First-principles data

When monoclinic SrIn4 [C2/m] is calculated with r2SCAN, the average volume per atom is 32.5 Å³ per atom.
We ran r2SCAN on orthorhombic K2AuOI [Pmma] and found that its net magnetic moment μ is 0.00 Bohr magnetons per atom.
We ran r2SCAN on monoclinic CuZrCl6 [C2] and found that its E_form is -1.58 eV atom⁻¹.
We ran r2SCAN on orthorhombic Y2Rh3PtSi4 [Ibam] and found that its E_form is -1.17 eV atom⁻¹.
When trigonal Ti3MoAl2 [P-3m1] is calculated with PBE, the bulk modulus B0 is 138 GPa.
When orthorhombic potassium hyperoxide (KO2) [Immm] is calculated with HSE06, the calculated bandgap is 2.36 eV.
When pavonite (AgBi3S5) is calculated with HSE06, the calculated bandgap is 1.11 eV. Measurements on it find a band gap of 0.6 eV (polycrystal, 295 K, diffuse reflectance absorption edge).
When Ra2HfWO6 [I4/mmm] is calculated with r2SCAN+U, the E_form is -3.08 eV atom⁻¹.